With DFT (r2SCAN), we obtain for Hf2Zr3Se10 (hafnium zirconium selenide) [C2/m] (+1.5% [010] uniaxial strain) (remark: doubtful) a density of states within about 0.4 eV of the Fermi level of 0.252 states/eV per atom.
Calculations on TiMo2C3 [P-6m2] (+3% biaxial strain in the (0001) plane) with DFT (PBE) yield a density of states within about 0.4 eV of the Fermi level of 0.461 states/eV per atom, an energy relative to the unstrained cell of 33.93 meV/atom and a mean in-plane stress, positive in tension of 17.03 GPa.
Calculations on intermetallic YSn2 [Cmce] with DFT (PBEsol) yield a density of states within about 0.4 eV of the Fermi level of 0.625 states/eV per atom.
Calculations on B2 MnPd [Pm-3m] (+1.5% (001) biaxial strain, out-of-plane dimension fixed) with DFT (PBEsol) yield a density of states within about 0.4 eV of the Fermi level of 0.645 states/eV per atom, an energy relative to the unstrained cell of 4.355 meV/atom and a mean in-plane stress, positive in tension of 3.519 GPa.
Calculations on LaY3Al8 [C2/m] with DFT (PBE) yield a density of states within about 0.4 eV of the Fermi level of 0.514 states/eV per atom and an energy relative to the P-4m2 order of -4.450 meV/atom.
Calculations on MnFe2Ir4Ni5 [Pmmm] (on the lattice of MnFe2Co4Ni5) with DFT (PBEsol) yield a density of states within about 0.4 eV of the Fermi level of 1.207 states/eV per atom, a spin polarisation near the Fermi level of 1.98 % and a largest spin moment on one atom of 2.164 μB.
Calculations on Ti3NbO8 (titanium niobium oxide) [P2/m] ((100) in-plane biaxial strain of +3%) with DFT (PBE) (remark: doubtful) yield a density of states within about 0.4 eV of the Fermi level of 0.389 states/eV per atom.
With DFT-LDA, we obtain for spinel Co2TiO4 [Fd-3m] a density of states within about 0.4 eV of the Fermi level of 0.750 states/eV per atom, a spin polarisation near the Fermi level of 33.82 % and a largest spin moment on one atom of 0.679 μB. When Co2TiO4 (alloy, Fd-3m) is measured, the ordered moment is 2.11 μB (for Co, 1.6 K, neutron powder diffraction).
With TPSS, we obtain for CoNb3S6 [P6322] (+3% biaxial strain in the (0001) plane) a density of states within about 0.4 eV of the Fermi level of 0.494 states/eV per atom.
Calculations on B2 Mo5 Si1 [I4/mcm] (P = 7.5 GPa) with DFT (PBEsol) yield a density of states within about 0.4 eV of the Fermi level of 0.603 states/eV per atom.
Calculations on Mo3 Se3 Te5 W1 [Pm] ((001) in-plane biaxial strain of +1.5%) with DFT-LDA yield a density of states within about 0.4 eV of the Fermi level of 0.342 states/eV per atom.
Calculations on ZrAl5C6 (zirconium aluminum carbide) [C2/m] with DFT-LDA yield a density of states within about 0.4 eV of the Fermi level of 0.523 states/eV per atom.
With PW91, we obtain for Heusler LiAg2Sn [Fm-3m] (remark: doubtful) a density of states within about 0.4 eV of the Fermi level of 0.237 states/eV per atom.
With DFT (PBEsol), we obtain for intermetallic Ta4Co6RhCu [Cm] (-2.4% (100) biaxial strain, out-of-plane dimension fixed) a density of states within about 0.4 eV of the Fermi level of 1.203 states/eV per atom, a spin polarisation near the Fermi level of -6.93 %, a largest spin moment on one atom of 0.781 μB, an energy relative to the unstrained cell of 29.67 meV/atom and a mean in-plane stress, positive in tension of -16.51 GPa.
With DFT (PBEsol), we obtain for As1 Cd1 Mg2 P1 [Pmm2] (-3.6% [010] uniaxial strain) (remark: doubtful: the average over energy may be far from the value at the Fermi level itself, and can even change the other way) a density of states within about 0.4 eV of the Fermi level of 0.151 states/eV per atom.
Calculations on Mn3PtTe4 (manganese platinum telluride) [C2/m] (FM) with DFT (PBEsol) yield a density of states within about 0.4 eV of the Fermi level of 0.768 states/eV per atom, a spin polarisation near the Fermi level of -26.80 % and a largest spin moment on one atom of 3.492 μB.
Calculations on a 2D form of NiO (nickel oxide) (in the SnO lattice) with LDA+U yield a density of states within about 0.4 eV of the Fermi level of 0.481 states/eV per atom, a spin polarisation near the Fermi level of -49.87 % and a largest spin moment on one atom of 1.257 μB.
With DFT (PBE), we obtain for HfNbSi (hafnium niobium silicide) [Pnma] a density of states within about 0.4 eV of the Fermi level of 0.518 states/eV per atom.
Calculations on TiWTaC3 (titanium tungsten tantalum carbide) [C2/c] with DFT (r2SCAN) yield a density of states within about 0.4 eV of the Fermi level of 0.340 states/eV per atom.
Calculations on TiNbSi4 (titanium niobium silicide) [Pmma] (-4.5% (001) biaxial strain, out-of-plane dimension fixed) with DFT (r2SCAN) yield a density of states within about 0.4 eV of the Fermi level of 0.299 states/eV per atom, an energy relative to the unstrained cell of 92.28 meV/atom and a mean in-plane stress, positive in tension of -24.85 GPa.
Calculations on L10 PdFe [P4/mmm] (spin polarization neglected) with DFT (PBEsol) yield a density of states within about 0.4 eV of the Fermi level of 2.185 states/eV per atom and an energy relative to the ferromagnetic start of 718.1 meV per Fe atom.
With DFT (PBEsol), we obtain for intermetallic Be12Ta [I4/mmm] a density of states within about 0.4 eV of the Fermi level of 0.190 states/eV per atom.
Calculations on La3Ti2AlO9 (lanthanum titanium aluminum oxide) [P-3m1] with SCAN yield a density of states within about 0.4 eV of the Fermi level of 0.281 states/eV per atom, a spin polarisation near the Fermi level of 56.85 % and a largest spin moment on one atom of 0.704 μB.
Calculations on α-Ta5Si3 ((001) in-plane biaxial strain of -0.8%) with DFT (PBEsol) yield a density of states within about 0.4 eV of the Fermi level of 0.376 states/eV per atom, an energy relative to the unstrained cell of 2.792 meV/atom and a mean in-plane stress, positive in tension of -3.577 GPa.
Calculations on TiMoGe4 [P2/c] with DFT (r2SCAN) yield a density of states within about 0.4 eV of the Fermi level of 0.439 states/eV per atom.
With DFT (r2SCAN), we obtain for Nb2WVO8 (niobium tungsten vanadium oxide) [Cmm2] ((001) in-plane biaxial strain of -1.5%) a density of states within about 0.4 eV of the Fermi level of 0.266 states/eV per atom, a spin polarisation near the Fermi level of 31.10 %, a largest spin moment on one atom of 1.998 μB, an energy relative to the unstrained cell of 7.211 meV/atom and a mean in-plane stress, positive in tension of -6.543 GPa.
With DFT-LDA, we obtain for HfZrTi2N2 (hafnium zirconium titanium nitride) [P2_1] a density of states within about 0.4 eV of the Fermi level of 0.538 states/eV per atom.
Calculations on VReS4 (vanadium rhenium sulfide) [P-3m1] ((0001) in-plane biaxial strain of +1.5%) with DFT (r2SCAN) yield a density of states within about 0.4 eV of the Fermi level of 0.480 states/eV per atom, a spin polarisation near the Fermi level of 8.05 % and a largest spin moment on one atom of 0.820 μB.
Calculations on intermetallic HfZr3Cu2 [P2/m] (applied [001]–[010] shear of +4.5%) with DFT (PBEsol) yield a density of states within about 0.4 eV of the Fermi level of 0.698 states/eV per atom.
Calculations on C4 Ge3 Si7 [R3m] ((0001) in-plane biaxial strain of -0.75%) with DFT (PBE) yield a density of states within about 0.4 eV of the Fermi level of 0.236 states/eV per atom, an energy relative to the unstrained cell of 1.232 meV/atom and a mean in-plane stress, positive in tension of -1.601 GPa.
With DFT (PBEsol), we obtain for Co2Ni2SiGe [Pm] (+1.5% uniaxial strain along [001]) a density of states within about 0.4 eV of the Fermi level of 0.755 states/eV per atom, an energy relative to the unstrained cell of 1.717 meV/atom and a uniaxial stress, positive in tension of 3.270 GPa.
Calculations on Mo2 Re2 S7 Se1 [P3m1] with DFT (r2SCAN) yield a density of states within about 0.4 eV of the Fermi level of 0.423 states/eV per atom.